When Si$_{2}$C$_{3}$ [No. 12] (under uniaxial strain of +2% in the [100] direction, other dimensions fixed) is calculated with PBEsol+D3(BJ), the hole mass (harmonic mean over directions) is 0.436 m_e, the energy relative to the unstrained cell is 5.517 meV/atom and the uniaxial stress, positive in tension is 8.746 GPa.
We ran MS-PBEl on Zr$_{6}$C [No. 162] and found that its energy of formation is -0.24 eV/atom.
We ran rev-vdW-DF2 on Sc$_{2}$MgGeO$_{5}$ [No. 156] and found that its mean electron mass is 1.39 m_e.
When SrYGa$_{8}$ [No. 12] is calculated with GGA-PBEsol, the computed band gap is 0.00 eV.
When Sr$_{3}$GeO [No. 62] (under an applied pressure of 4 GPa) is calculated with r²SCAN (remark: doubtful: the k-mesh, or the interpolation on it, may be too coarse), the reflectance at 589 nm is 35.65 %, the refractive index at 589 nm is 3.617 and the extinction coefficient at 589 nm is 1.081.
When As$_{2}$SSe$_{2}$ [No. 166] (under an applied pressure of 2 GPa) is calculated with PBEsol+D3(BJ), the computed band gap is 0.00 eV. In the lab, As2SSe2 (amorphous) at ambient pressure shows an optical gap of 1.62 eV (298 K, glass; edge at 15% transmission, 0.178 cm thick (absorption about 8 cm-1), optical transmission).
When Ta$_{7}$Co [No. 229] (same cell size and shape as V$_{7}$Co) is calculated with r2SCAN-L, the net moment is 0.00 μB/atom.
We ran AM05 on ordered Mg$_{0.5}$Zn$_{0.5}$Se$_{0.5}$Te$_{0.5}$ [No. 160] and found that its lowest optical phonon at the zone centre (negative if imaginary) is 37.09 cm⁻¹.
When Mg2SiO4 [P-3m1] (-1.6% biaxial strain in the (0001) plane) is calculated with rMS-RPBEl, the hole mass (harmonic mean over directions) is 3.485 m_e, the energy relative to the unstrained cell is 4.343 meV/atom and the mean in-plane stress, positive in tension is -3.775 GPa.
We ran rSCAN on ZrNbVN3 [Imm2] (-2.4% biaxial strain in the (001) plane, other dimensions held) and found that its computed band gap is 0.00 eV.
We ran GGA-PBEsol on Ti$_{8}$Cd [No. 139] and found that its volume is 16.9 Å³/atom.
We ran r²SCAN on Cs$_{2}$PdHgBr$_{6}$ [No. 139] (remark: doubtful: two programs disagree under PBEsol) and found that its reflectance at 589 nm is 18.85 % and its extinction coefficient at 589 nm is 0.582.
We ran HSE12s on InSb [No. 63] and found that its computed band gap is 0.00 eV. In experiments on InSb (F-43m), the band gap is 0.16 eV.
We ran r²SCAN on AuBSe$_{2}$ [No. 122] and found that its median energy of the optical transitions is 4.098 eV.
When Rb$_{2}$KCu$_{3}$Sb$_{2}$ [No. 166] is calculated with LDA, the onset of strong absorption (10 per μm) is 1.714 eV, the reflectance at 589 nm is 40.20 %, the refractive index at 589 nm is 3.846, the extinction coefficient at 589 nm is 1.498, the refractive index at 193 nm is 0.771 and the extinction coefficient at 193 nm is 1.319.
We ran LDA on VS$_{2}$ [No. 164] and found that its density of states within about 0.2 eV of the Fermi level is 0.718 states/eV per atom and its mean Fermi velocity is 3.222 10⁵ m/s.